At the DFT-PBEsol level, Pt$_6$GeSi$_2$ in P31m shows a cell volume per atom of 15 Å^3/atom. According to DFT (LDA), MoAs$_2$ in C2/m has a density of states within about 0.2 eV of the Fermi energy of 0.339 states/eV per atom. According to DFT-PBE, Li$_2$FeTe$_2$ in P$\bar{4}$m2 (under biaxial strain of +1% in the (001) plane) (remark: not the ground state) has a lattice constant a of 4.454 Å, a lattice parameter c of 6.598 Å, a density of 4.123 g/cm^3, an average nearest-neighbour interatomic distance of 2.738 Å, a minimum distance from Li to its nearest neighbors of 2.715 Å and a longest Li bond length in the first coordination shell of 2.830 Å. At the DFT (LDA) level, Li$_2$NbOsS$_6$ in R$\bar{3}$ (8 GPa) shows a density of states within about 0.2 eV of the Fermi energy of 0.652 states/eV per atom. In the lab, Nb2CAs (P63/mmc) at ambient pressure shows a density of 8.025 g/cm³ (theoretical density from lattice parameters). At the DFT-r2SCAN level, Nb$_2$CAs in Pmc2$_1$ (4.5 GPa) shows a density of 7.220 g/cm^3, an average nearest-neighbour interatomic distance of 2.177 Å and a mean As-site bond distance (CN = 4) of 2.592 Å. According to DFT-r2SCAN, Ba$_2$NbPbO$_6$ in Amm2 has a density of 6.838 g/cm^3, an average nearest-neighbour interatomic distance of 2.137 Å, a lattice constant a of 8.431 Å, a unit-cell parameter b of 6.165 Å, a lattice parameter c of 6.268 Å and a mean Nb-site bond distance (CN = 4) of 1.885 Å. According to rev-vdW-DF2, NbMoS3Se in P3m1 (at 1 GPa) has a density of states within about 0.2 eV of the Fermi energy of 0.469 states/eV per atom. According to DFT-PBE, tetragonal perovskite SrHfO$_3$ has a cell volume per atom of 14 Å^3/atom. At the DFT (LDA) level, AuAg in P-6m2 shows a bulk modulus B of 159 GPa. At the DFT-PBEsol level, NaLaScNbO$_6$ in C2/m (under uniaxial strain of +2% in the [100] direction) (remark: doubtful) shows a m$_h$* (harmonic average over directions) of 2.820 m₀. According to DFT-r2SCAN, YSc$_3$GaN$_5$ in R3m has an electron band mass of 0.33 m₀. According to PET-OMAD-S (machine-learned potential), B$_2$NAs in R3m has a cell volume per atom of 10 Å^3/atom. At the DFT (LDA) level, Ru2AsS in Pmm2 (at 15 GPa) shows a lattice constant a of 2.813 Å, a unit-cell parameter b of 3.508 Å, a lattice parameter c of 5.528 Å, a density of 9.409 g/cm^3, an average nearest-neighbour interatomic distance of 2.340 Å and a minimum distance from Ru to its nearest neighbors of 2.271 Å. In the lab, Te (P3121) at ambient pressure shows a volume of 34.00 Å³/atom (diffraction). According to MACE-MPA-0 (machine-learned potential), Te in Pm$\bar{3}$m (4.5 GPa) has a cell volume per atom of 30 Å^3/atom. When unstrained BaO (NaCl type, Fm-3m) is measured, the smallest direct gap is 3.98 eV (single crystal, 2 K, direct gap at X point). According to DFT (LDA), BaO in Fm$\bar{3}$m (keeping the SrO lattice) has a calculated direct band gap of 1.041 eV. According to DFT-PBEsol, GaNbTe$_4$ in P2/m (remark: doubtful: it includes the strain energy of another functional's geometry) has a ΔH$_f$ of -0.2 eV per atom. At the DFT-r2SCAN level, Cd$_3$Sn$_2$Se$_2$Te$_3$ in I4mm (2 GPa) shows a cell volume per atom of 27 Å^3/atom. In experiments on unstrained SiC (P63mc), the volume is 10.34 Å³/atom (diffraction). At the PET-OMAD-S (machine-learned potential) level, wurtzite SiC (under biaxial strain of -2% in the (0001) plane) shows a cell volume per atom of 10 Å^3/atom. At the WC level, La$_2$SbO$_2$ in I4/mmm shows a density of states within about 0.2 eV of the Fermi energy of 0.177 states/eV per atom. According to DFT-r2SCAN, RbTe$_2$Se$_6$ in R$\bar{3}$m has a ΔH$_f$ of -0.1 eV per atom. At the DFT-PBE level, LiAgClBr in P4/mmm (under biaxial strain of +2.4% in the (100) plane) shows a lattice parameter c of 5.741 Å, a density of 4.258 g/cm^3, an average nearest-neighbour interatomic distance of 2.797 Å, a minimum distance from Li to its nearest neighbors of 2.797 Å, a longest Li bond length in the first coordination shell of 2.870 Å and a strain perpendicular to the (100) plane of -2.435 %. At the SevenNet-l3i5 (machine-learned potential) level, AgCu$_2$In in Pm shows a ΔH$_f$ of 0.0 eV per atom. In experiments on TiSe2O6 (P21/c), the volume is 13.75 Å³/atom (diffraction). According to DFT-PBEsol, TiSe$_2$O$_6$ in P2$_1$/c has a cell volume per atom of 14 Å^3/atom. At the DFT-PBE level, MoAl in Cmmm shows a cell volume per atom of 15 Å^3/atom. According to DFT-PBE, CrTaC$_2$ in P4/mmm has a magnetic moment per atom of 0.6 μ_B/atom. At the DFT-PBE level, MoO2 in P42/mnm (on the lattice of VO2) shows a density of states within about 0.2 eV of the Fermi energy of 0.551 states/eV per atom. At the PET-OMat-S (machine-learned potential) level, Al$_2$GaNSb$_2$ in P3m1 (remark: without LO-TO splitting) shows a highest Γ-point phonon frequency of 684 1/cm. At the DFT-r2SCAN level, Pd$_3$Ru in Pm$\bar{3}$m (remark: doubtful) shows a density of states within about 0.2 eV of the Fermi energy of 1.473 states/eV per atom and a Fermi-surface average of v$_F$ of 3.212 10⁵ m/s. According to DFT-PBE, Ag6InSn in P4/mmm has a lowest optical phonon frequency at Γ (imaginary shown as negative) of 58.04 1/cm. According to DFT (LDA), wurtzite InN has a lowest optical phonon frequency at Γ (imaginary shown as negative) of 85.23 1/cm. According to DFT-PBEsol, YScIn2N4 in R-3m has a ΔH$_f$ of -0.9 eV per atom. At the DFT-PBE level, Sc$_3$Mn$_2$Ge$_3$ in Cmcm shows a magnetic moment per atom of 0.0 μ_B/atom.